[r²SCAN] helvite (Be3Mn4Si3O12S) (remark: not the ground state): average volume per atom = 12 Å³ per atom [experiment: volume = 12.14 Å³/atom (diffraction)]
[LDA+U] wolframite-type GaTaO4 (No. 13), Co_Ga, 1 in 4: theoretical largest eigenvalue gap in the neighborhood of the Fermi level = 1.812 eV, theoretical gap between the highest occupied and lowest unoccupied levels = 1.812 eV [experiment: undoped GaTaO4 (P2/c): band gap = 4.61 eV (powder, diffuse reflectance)]
[r2SCAN+D3(BJ)] ordered Hf0.8Zr0.2S1.8Se0.2 (No. 156), S_Hf^{×} (site 2 of 4), 45-atom cell, from the pure elements: defect formation enthalpy ΔH_f = 6.1 eV
[PET-OMat-S (machine-learned potential)] Co2AgSn4 (10-11) (No. 166), 7.1 Å film: E_surf = 0.7 J m⁻²
[TM] K2TeI2Br2 (No. 69): formation energy per atom = -1.2 eV atom⁻¹
[PBEsol] LaY4Al5 (No. 123): formation energy per atom = -0.4 eV atom⁻¹
[SevenNet-l3i5 (machine-learned potential)] HfSn2SiO8 (No. 71): Voigt–Reuss–Hill shear modulus = 88.87 GPa, polycrystalline Young's modulus (Hill) = 231.0 GPa, highest phonon frequency at q = 0 for the cell used in the calculation = 813.4 1/cm, formation energy referenced to the Immm phases of Sn3SiO8 and Hf3SiO8 = 15.76 meV per atom, VRH Poisson's ratio = 0.299, longitudinal sound speed in the polycrystalline material = 6.716 km/s
[HSEsol] K3F2Br (100) (No. 71), 6.4 Å film: theoretical E_g (direct) = 4.259 eV